First-principles data

1. PbCl2 (P-3m1): r2SCAN, of the electrons alone, at long wavelengths birefringence Δn 0.302, n 1.965 [measured: PbCl2 (cotunnite, Pnma): refractive index = 2.199 (at 589 nm)]
2. trigonal Ba₂Pd₄Sb₂Se (P3̄m1): DFT (r2SCAN) mass per unit volume 7.49 g/cm^3, energy above the lowest-energy combination of other phases 38 meV atom⁻¹, cohesive energy 4.17 eV atom⁻¹, total DOS at the Fermi energy 0.40 per eV per atom
3. rhombohedral potassium magnesium tantalum oxide (K₂MgTa₂O₇) (R3̄m): a calculation of effective masses (r2SCAN on HSE06's structure, without spin-orbit coupling) (remark: or more) largest principal effective mass of holes 50 m₀
4. alpha-lithium magnesium nitride (F4̄3m): DFT (r2SCAN) mass per unit volume 2.47 g/cm^3, energy above the lowest-energy combination of other phases -66 meV atom⁻¹, cohesive energy 3.47 eV atom⁻¹ [measured: LiMgN (antifluorite type): density = 2.41 g/cm³]
5. tetragonal Li₂HgGeTe₄ (I4̄): r2SCAN+rVV10 E_form -0.49 eV atom⁻¹
6. rock-salt hafnium(III) nitride: DFT (r2SCAN) electrical resistivity due to phonon scattering at 300 K along the least resistive direction 15.65 μΩ·cm, resistivity anisotropy ρ_max/ρ_min 1.00, ρ_ph(77 K) from Ziman's formula with r2SCAN 2.25 μΩ·cm, r2SCAN relative temperature coefficient of the electron-phonon resistivity, d(ln ρ)/dT, at 300 K 0.399 % per K, Drude relaxation time at 300 K (r2SCAN) 3.6 fs, intraband plasma energy at the r2SCAN level 9.32 eV [measured: HfN (Fm-3m): plasma energy = 7.3 eV (film, 295 K, Drude-Lorentz fit to published optical spectra)]
7. Rh2FeIn (Fm-3m): phonons alone in PBEsol, with the spins held in order, at 300 K phonon-limited electrical resistivity at 300 K 7.14 μΩ·cm, phonon-limited electron MFP at 300 K 46.9 nm
8. tetragonal NbGeSb (P4/nmm): DFT (PBEsol) degree of current spin polarization (negative when minority-spin dominated) 0.0 %, plasma energy ratio max(ħω_p)/min(ħω_p) 1.04
9. Na4Ba3SrH12 (Pm): G₀W₀@r2SCAN lowest direct QP gap from one-shot GW starting from r2SCAN 4.97 eV, energy of the minimum direct gap above E_g in r²SCAN-based G₀W₀ 0.00 eV
10. orthorhombic potassium trifluoroberyllate (KBeF₃) (Pnma): r2SCAN+rVV10 lowest optical phonon frequency at Γ -18 cm⁻¹, maximum zone-center phonon frequency with LO-TO splitting 1031 cm⁻¹
11. Ba2SrF6 (Immm): hybrid DFT (HSE06) static dielectric constant ε_0 8.1
12. Ra3Ga3NbSi2O14 (P1): DFT (r2SCAN) static dielectric constant ε_0 12.7
13. hexagonal scandium tantalum phosphide (ScTaP₂) (P6₃/mmc): DFT (r2SCAN) magnetic moment 0.00 Bohr magnetons per atom
14. LaSeBr (Pca21): r2SCAN+rVV10 four-phonon contribution to the total scattering rate of heat-carrying phonons at 300 K (BTE, r2SCAN) 9 %, LTC in the direction of easiest heat flow at 300 K from the phonon Boltzmann equation at the r2SCAN level 1.56 W/(m K)
15. monoclinic cesium dititanate (Cs₂Ti₂O₅) (C2/m): r2SCAN+rVV10 mass per unit volume 4.63 g/cm^3, energy above the lowest-energy combination of other phases -15 meV atom⁻¹, cohesive energy 5.80 eV atom⁻¹
16. monoclinic In(NH₃)₂HF₂ (C2/m): HSE06+D3 magnetic moment 0.00 Bohr magnetons per atom
17. cubic palladium monohydride (PdH) (F4̄3m): DFT (r2SCAN) logarithmically averaged phonon energy ħω_log 24.3 meV, λ_L (clean limit, r2SCAN) 31 nm, r2SCAN superconducting coherence length in the clean limit 4709 nm, λ⟨ω²⟩ (r2SCAN) 1819 meV²
18. NaSrP (P4/nmm): DFT (r2SCAN) average volume per atom 25.6 Å^3/atom
19. SrMn2N2 (P-3m1): DFT (r2SCAN) electron band mass 1.09 m₀
20. orthorhombic perovskite SrNbO₃: isotropic Eliashberg theory in PBEsol isotropic Migdal–Eliashberg critical temperature 0.0 K
21. tetragonal molybdenum technetium boride (Mo₂TcB₂) (P4/mbm), compare: mixture: BEEF-vdW against the same mixture formation energy from competing phases (BEEF-vdW) 45 meV atom⁻¹
22. TiTeS (P-3m1): r2SCAN+rVV10, harmonic lowest Γ-point optical phonon frequency (r2SCAN, negative if imaginary) 33 cm⁻¹, highest Γ-point phonon frequency without LO-TO splitting (r2SCAN) 359 cm⁻¹, r2SCAN minimum phonon frequency ω_min over cell-doubling modes (< 0 if imaginary) 17 cm⁻¹, frequency of the strongest phonon instability calculated with r2SCAN (imaginary shown as negative, 0 if no mode is unstable) 0 cm⁻¹, r²SCAN maximum phonon frequency ω_max 361 cm⁻¹, ⟨ω_ph⟩ (r2SCAN) 176 cm⁻¹
23. rhombohedral potassium platinum hydride (K₄PtH₆) (R3̄m): DFT (r2SCAN) magnetic moment 0.00 Bohr magnetons per atom
24. hexagonal CaPd₃Be₂ intermetallic (P6/mmm): DFT (PBEsol) average volume per atom 14.7 Å^3/atom